| crystal | symmetry | case | theory | remark | result | lab value |
|---|---|---|---|---|---|---|
| RhCu2Ga | P4/mmm | +3% uniaxial strain along [110] | r2SCAN | doubtful | lattice constant c 3.855 angstrom | - |
| stannite Cu2ZnSiTe4 | - | ε_biax = -2.4% in the (100) plane | r2SCAN | - | lattice constant c 11.62 angstrom; mass per unit volume 5.838 g/cm³; average nearest-neighbour interatomic distance 2.551 angstrom; minimum first-shell distance around Te 2.534 angstrom; d_max from Te to its first coordination shell 2.657 angstrom; perpendicular strain ε⊥ along the (100) normal 2.643 % | unstrained Cu2ZnSiTe4 (stannite, I-42m): a = 5.972, c = 11.797 Å (300 K), density = 5.77 g/cm³ (300 K, X-ray) |
| LaInTe2 | R3m | -2% uniaxial strain along [11-20] | r2SCAN | - | lattice constant c 24.87 angstrom; mass per unit volume 5.577 g/cm³; average nearest-neighbour interatomic distance 3.272 angstrom; minimum first-shell distance around Te 3.213 angstrom; d_max from Te to its first coordination shell 3.607 angstrom; ⟨ε⊥⟩ 0.592 % | - |
| lead(IV) sulfide | I4/mcm | +3.6% [100] uniaxial strain | HSE06 | - | lattice constant c 7.547 angstrom; mass per unit volume 6.272 g/cm³; average nearest-neighbour interatomic distance 2.399 angstrom; minimum first-shell distance around S 2.074 angstrom; d_max from S to its first coordination shell 2.074 angstrom; ⟨ε⊥⟩ -1.283 % | - |
| In4GaP3As2 | R3m | -1.5% uniaxial strain along [11-20] | r2SCAN | - | lattice constant c 51.39 angstrom; mass per unit volume 5.019 g/cm³; average nearest-neighbour interatomic distance 2.525 angstrom; minimum first-shell distance around Ga 2.447 angstrom; d_max from Ga to its first coordination shell 2.510 angstrom; ⟨ε⊥⟩ 0.392 % | - |
| VPbO2 | R-3m | +1% [11-20] uniaxial strain | PBEsol | - | lattice constant c 20.69 angstrom; mass per unit volume 8.465 g/cm³; average nearest-neighbour interatomic distance 2.134 angstrom; minimum first-shell distance around Pb 2.491 angstrom; d_max from Pb to its first coordination shell 2.491 angstrom; ⟨ε⊥⟩ -0.519 % | - |
| CoZrF6 | R-3 | - | PBEsol | - | lattice constant c 13.81 angstrom; mass per unit volume 3.396 g/cm³; average nearest-neighbour interatomic distance 2.008 angstrom | c = 13.982 Å (diffraction) |
| KClF6 | R-3 | - | r2SCAN | - | lattice constant c 7.106 angstrom; mass per unit volume 2.785 g/cm³; average nearest-neighbour interatomic distance 1.931 angstrom | - |
| hcp titanium | - | ε_biax = +1.5% in the (10-10) plane | PBEsol | - | lattice constant c 4.655 angstrom; mass per unit volume 4.680 g/cm³; average nearest-neighbour interatomic distance 2.861 angstrom; minimum first-shell distance around Ti 2.861 angstrom; d_max from Ti to its first coordination shell 2.946 angstrom; perpendicular strain ε⊥ along the (10-10) normal -1.431 % | unstrained Ti (hcp, P63/mmc): a = 2.95, c = 4.69 Å (298 K); unstrained Ti (hex, P63/mmc): density = 4.51 g/cm³ |
| KSr2O6I | R-3 | +0.75% biaxial strain in the (11-20) plane | r2SCAN | - | lattice constant c 14.25 angstrom; mass per unit volume 4.666 g/cm³; average nearest-neighbour interatomic distance 2.074 angstrom; minimum first-shell distance around K 2.557 angstrom; d_max from K to its first coordination shell 2.603 angstrom; perpendicular strain ε⊥ along the (11-20) normal -0.643 % | - |
| ZnGa2SiAs4 | I-42m | ε_biax = -2% in the (100) plane | HSE06 | - | lattice constant c 10.93 angstrom; mass per unit volume 5.074 g/cm³; average nearest-neighbour interatomic distance 2.385 angstrom; minimum first-shell distance around Si 2.350 angstrom; d_max from Si to its first coordination shell 2.350 angstrom; perpendicular strain ε⊥ along the (100) normal 1.709 % | - |
| rutile tin dioxide | P4_2/mnm | ε_biax = +3% in the (100) plane | HSE06 | - | lattice constant c 3.284 angstrom; mass per unit volume 6.798 g/cm³; average nearest-neighbour interatomic distance 2.059 angstrom; minimum first-shell distance around O 2.059 angstrom; d_max from O to its first coordination shell 2.090 angstrom; perpendicular strain ε⊥ along the (100) normal -3.748 % | unstrained SnO2 (cassiterite, P42/mnm): density = 7 g/cm³ (synthetic); unstrained SnO2 (rutile, P42/mnm): a = 4.737, c = 3.186 Å (low temperature) |
| Ti2SiC | P4/mmm | +1% [100] uniaxial strain | r2SCAN | - | lattice constant c 4.760 angstrom; mass per unit volume 4.223 g/cm³; average nearest-neighbour interatomic distance 2.369 angstrom; minimum first-shell distance around C 2.369 angstrom; d_max from C to its first coordination shell 2.380 angstrom; ⟨ε⊥⟩ -0.254 % | - |
| LiNbO2 | P63/mmc | -1% biaxial strain in the (10-10) plane | r2SCAN | - | lattice constant c 10.33 angstrom; mass per unit volume 5.843 g/cm³; average nearest-neighbour interatomic distance 2.096 angstrom; minimum first-shell distance around Li 2.086 angstrom; d_max from Li to its first coordination shell 2.110 angstrom; perpendicular strain ε⊥ along the (10-10) normal 0.376 % | unstrained LiNbO2 (P63/mmc): a = 2.921, c = 10.459 Å (diffraction) |
| Hg4ZnSe2Te3 | R3m | ε_biax = -2% in the (11-20) plane | r2SCAN | - | lattice constant c 53.91 angstrom; mass per unit volume 7.526 g/cm³; average nearest-neighbour interatomic distance 2.686 angstrom; minimum first-shell distance around Hg 2.638 angstrom; d_max from Hg to its first coordination shell 2.791 angstrom; perpendicular strain ε⊥ along the (11-20) normal 2.119 % | - |
| K2SrGeCl6 | R3 | - | r2SCAN | doubtful: two programs disagree under PBEsol | lattice constant c 18.71 angstrom | - |
| Ba2LiAuAs2 | P-6m2 | -1% biaxial strain in the (10-10) plane | r2SCAN | - | lattice constant c 8.918 angstrom; mass per unit volume 6.442 g/cm³; average nearest-neighbour interatomic distance 2.905 angstrom; minimum first-shell distance around As 2.632 angstrom; d_max from As to its first coordination shell 2.669 angstrom; perpendicular strain ε⊥ along the (10-10) normal 0.568 % | - |
| AlB2-type hafnium diboride | P6/mmm | ε_biax = +2.25% in the (10-10) plane | r2SCAN | - | lattice constant c 3.559 angstrom; mass per unit volume 10.79 g/cm³; average nearest-neighbour interatomic distance 2.041 angstrom; minimum first-shell distance around Hf 2.532 angstrom; d_max from Hf to its first coordination shell 2.558 angstrom; perpendicular strain ε⊥ along the (10-10) normal -0.624 % | unstrained HfB2 (AlB2 type, P6/mmm): density = 11.2 g/cm³ (X-ray density); unstrained HfB2 (P6/mmm): c = 3.471 Å (X-ray powder diffraction) |
| B4 magnesium selenide | - | ε_biax = -1.2% in the (10-10) plane | r2SCAN | - | lattice constant c 6.724 angstrom; mass per unit volume 3.314 g/cm³; average nearest-neighbour interatomic distance 2.560 angstrom; minimum first-shell distance around Se 2.560 angstrom; d_max from Se to its first coordination shell 2.567 angstrom; perpendicular strain ε⊥ along the (10-10) normal 1.227 % | unstrained MgSe (hexagonal, P63mc): a = 4.145, c = 6.723 Å; unstrained MgSe (phase not stated): density = 4.21 g/cm³ |
| Ta3In | P4/mmm | -1.2% biaxial strain in the (100) plane | r2SCAN | - | lattice constant c 6.282 angstrom; mass per unit volume 14.75 g/cm³; average nearest-neighbour interatomic distance 2.863 angstrom; minimum first-shell distance around Ta 2.834 angstrom; d_max from Ta to its first coordination shell 3.477 angstrom; perpendicular strain ε⊥ along the (100) normal 1.324 % | - |
| Cd3ZnSeTe3 | R3m | ε_biax = -0.75% in the (10-10) plane | HSE06 | - | lattice constant c 43.78 angstrom; mass per unit volume 5.638 g/cm³; average nearest-neighbour interatomic distance 2.690 angstrom; minimum first-shell distance around Cd 2.703 angstrom; d_max from Cd to its first coordination shell 2.825 angstrom; perpendicular strain ε⊥ along the (10-10) normal 0.703 % | - |
| BaLaS2F | P4/nmm | ε_biax = +1% in the (100) plane | HSE06 | - | lattice constant c 14.84 angstrom; mass per unit volume 4.510 g/cm³; average nearest-neighbour interatomic distance 2.696 angstrom; minimum first-shell distance around La 2.599 angstrom; d_max from La to its first coordination shell 2.599 angstrom; perpendicular strain ε⊥ along the (100) normal -0.660 % | - |
| K2SnPbF6 | Pm | - | r2SCAN | doubtful: two programs disagree under PBEsol | lattice constant c 7.796 angstrom | - |
| SrCuO6I | P312 | +1.5% [1-100] uniaxial strain | HSE06 | doubtful: two programs disagree under PBEsol | lattice constant c 5.388 angstrom; average nearest-neighbour interatomic distance 1.957 angstrom; minimum first-shell distance around Sr 2.532 angstrom; ⟨ε⊥⟩ -0.483 % | - |
| HgN2 | C2/m | - | PBEsol | doubtful | lattice constant c 7.491 angstrom | - |
| Ba3SrNb2O9 | P-3m1 | -4.5% biaxial strain in the (10-10) plane | HSE06 | - | lattice constant c 7.345 angstrom; mass per unit volume 6.193 g/cm³; average nearest-neighbour interatomic distance 2.140 angstrom; minimum first-shell distance around O 1.871 angstrom; d_max from O to its first coordination shell 2.146 angstrom; perpendicular strain ε⊥ along the (10-10) normal 4.008 % | - |
| Zn4As2IBr | I-4 | +1.6% biaxial strain in the (100) plane | r2SCAN | - | lattice constant c 12.09 angstrom; mass per unit volume 4.852 g/cm³; average nearest-neighbour interatomic distance 2.485 angstrom; minimum first-shell distance around I 2.852 angstrom; d_max from I to its first coordination shell 2.865 angstrom; perpendicular strain ε⊥ along the (100) normal -2.005 % | - |
| wurtzite gallium nitride | - | ε_biax = +1% in the (10-10) plane | r2SCAN | - | lattice constant c 5.235 angstrom; mass per unit volume 6.030 g/cm³; average nearest-neighbour interatomic distance 1.949 angstrom; minimum first-shell distance around Ga 1.949 angstrom; d_max from Ga to its first coordination shell 1.967 angstrom; perpendicular strain ε⊥ along the (10-10) normal -0.611 % | unstrained GaN (2H, P63mc): a = 3.19, c = 5.18 Å; unstrained GaN (wurtzite, P63mc): density = 6.1 g/cm³ (300 K) |
| Cs2MgH4 | I4/mmm | ε_biax = +1.2% in the (100) plane | r2SCAN | - | lattice constant c 15.02 angstrom; mass per unit volume 3.509 g/cm³; average nearest-neighbour interatomic distance 2.320 angstrom; minimum first-shell distance around Mg 1.943 angstrom; d_max from Mg to its first coordination shell 2.172 angstrom; perpendicular strain ε⊥ along the (100) normal -0.624 % | unstrained Cs2MgH4 (I4/mmm): a = 4.326, c = 14.76 Å (X-ray and neutron powder diffraction at ambient conditions) |
| Ti3ReNi2 | P4/mmm | -3% [100] uniaxial strain | r2SCAN | - | lattice constant c 8.897 angstrom; mass per unit volume 8.947 g/cm³; average nearest-neighbour interatomic distance 2.606 angstrom; minimum first-shell distance around Ni 2.580 angstrom; d_max from Ni to its first coordination shell 3.112 angstrom; ⟨ε⊥⟩ 1.058 % | - |
| Mo2RuIr5Al4 | I4/mmm | -1.6% [100] uniaxial strain | r2SCAN | - | lattice constant c 19.96 angstrom; mass per unit volume 13.75 g/cm³; average nearest-neighbour interatomic distance 2.574 angstrom; minimum first-shell distance around Al 2.522 angstrom; d_max from Al to its first coordination shell 3.051 angstrom; ⟨ε⊥⟩ 0.488 % | - |
| 2H-YCuO2 | P63/mmc | -0.8% biaxial strain in the (10-10) plane | r2SCAN | - | lattice constant c 11.28 angstrom; mass per unit volume 5.037 g/cm³; average nearest-neighbour interatomic distance 1.923 angstrom; minimum first-shell distance around Y 2.271 angstrom; d_max from Y to its first coordination shell 2.282 angstrom; perpendicular strain ε⊥ along the (10-10) normal 0.677 % | unstrained YCuO2 (P63/mmc): a = 3.522, c = 11.42 Å (powder) |